With GGA-PBE, we obtain for NiHgF3 (Pm-3m) a DOS near EF (about ±0.2 eV) of 0.468 states/eV per atom, an electron spin polarization in an energy window around EF of 6.70 % and a max. atomic spin moment ms of 1.781 Bohr magnetons. Calculations on NiAl2 (P-3m1) with r²SCAN yield a DOS near EF (about ±0.2 eV) of 0.361 states/eV per atom and an average band velocity magnitude at EF of 6.588 10⁵ m/s. Calculations on AgCu4Al5 (C2/m) with LAK yield a DOS near EF (about ±0.2 eV) of 0.196 states/eV per atom. With GGA-PBEsol, we obtain for LiCuAl2 (Fm-3m) a DOS near EF (about ±0.2 eV) of 0.221 states/eV per atom and an average band velocity magnitude at EF of 8.826 10⁵ m/s. Calculations on ScGe (Cmcm) (+0.5% biaxial strain in the (100) plane) with GGA-PBEsol yield a DOS near EF (about ±0.2 eV) of 0.508 states/eV per atom, an average band velocity magnitude at EF of 4.399 10⁵ m/s, a strain energy per atom of 0.452 meV atom⁻¹ and a ⟨σ∥⟩ (tension positive) of 0.941 GPa. Calculations on Mn2CoNi (P4/mmm) with LDA yield a DOS near EF (about ±0.2 eV) of 0.999 states/eV per atom, an average band velocity magnitude at EF of 2.437 10⁵ m/s, an electron spin polarization in an energy window around EF of 34.07 % and a max. atomic spin moment ms of 3.138 Bohr magnetons. Calculations on Re2SSe3 (P3m1) with r²SCAN+rVV10 yield a DOS near EF (about ±0.2 eV) of 0.690 states/eV per atom. Calculations on an atomically thin sheet of VS2 with LDA yield a DOS near EF (about ±0.2 eV) of 0.767 states/eV per atom. Calculations on Cu3Ag3Sn2 (Pmm2) (+2% biaxial strain in the (001) plane) with GGA-PBEsol yield a DOS near EF (about ±0.2 eV) of 0.260 states/eV per atom and a ⟨σ∥⟩ (tension positive) of 2.232 GPa. With r²SCAN, we obtain for TiTa2W3 (P2/m) (+1.2% biaxial strain in the (100) plane) a DOS near EF (about ±0.2 eV) of 0.915 states/eV per atom, a strain energy per atom of 5.457 meV atom⁻¹ and a ⟨σ∥⟩ (tension positive) of 4.296 GPa. Calculations on HfNb2N3 (P-3m1) (at 5 GPa) with GGA-PBEsol yield a DOS near EF (about ±0.2 eV) of 0.397 states/eV per atom. With SCAN, we obtain for Sn2Ge5Si (R3m) (-3% biaxial strain in the (0001) plane, other dimensions held) a DOS near EF (about ±0.2 eV) of 0.187 states/eV per atom. With GGA-PBEsol, we obtain for WIrO6 (P4/mmm) (+2.4% uniaxial strain along [001], other dimensions held) a DOS near EF (about ±0.2 eV) of 0.413 states/eV per atom, a strain energy per atom of 13.00 meV atom⁻¹ and an axial stress under uniaxial loading (tensile positive) of 12.65 GPa. With WC, we obtain for Ta2Ir (I4/mcm) a DOS near EF (about ±0.2 eV) of 0.851 states/eV per atom. With LDA, we obtain for B2 FeAl (-1% uniaxial strain along [001]) a DOS near EF (about ±0.2 eV) of 1.091 states/eV per atom, an average band velocity magnitude at EF of 3.204 10⁵ m/s, an electron spin polarization in an energy window around EF of -64.40 % and a max. atomic spin moment ms of 0.686 Bohr magnetons. As measured, unstrained FeAl (Pm-3m) has an ordered moment of 0 μB (for Fe). With r²SCAN+rVV10, we obtain for ThNi2 (Fd-3m) a DOS near EF (about ±0.2 eV) of 0.982 states/eV per atom. Calculations on CuZr (Cm) with GGA-PBEsol yield a DOS near EF (about ±0.2 eV) of 1.040 states/eV per atom. With r²SCAN+SOC, we obtain for PtCdSb3 (I4mm) a DOS near EF (about ±0.2 eV) of 0.481 states/eV per atom. With WC, we obtain for an atomically thin sheet of MnCuSSe (remark: not the ground state) a DOS near EF (about ±0.2 eV) of 0.556 states/eV per atom, an electron spin polarization in an energy window around EF of 97.79 % and a max. atomic spin moment ms of 3.373 Bohr magnetons. With rSCAN, we obtain for La2Rh2Li (P4/mbm) a DOS near EF (about ±0.2 eV) of 0.699 states/eV per atom. Calculations on Ni3Ag3Sn2 (R3m) (at 20 GPa) with vdW-DF-C09 yield a DOS near EF (about ±0.2 eV) of 0.428 states/eV per atom. Calculations on C15 MgZn2 (Fd-3m) (started as R32) with GGA-PBE yield a DOS near EF (about ±0.2 eV) of 0.231 states/eV per atom. With r²SCAN, we obtain for CuIn (R-3m) (at 5 GPa) a DOS near EF (about ±0.2 eV) of 0.335 states/eV per atom and an average band velocity magnitude at EF of 12.51 10⁵ m/s. With r²SCAN, we obtain for hcp Rh (P6_3/mmc) (at 4.5 GPa) a DOS near EF (about ±0.2 eV) of 1.594 states/eV per atom and an average band velocity magnitude at EF of 3.977 10⁵ m/s.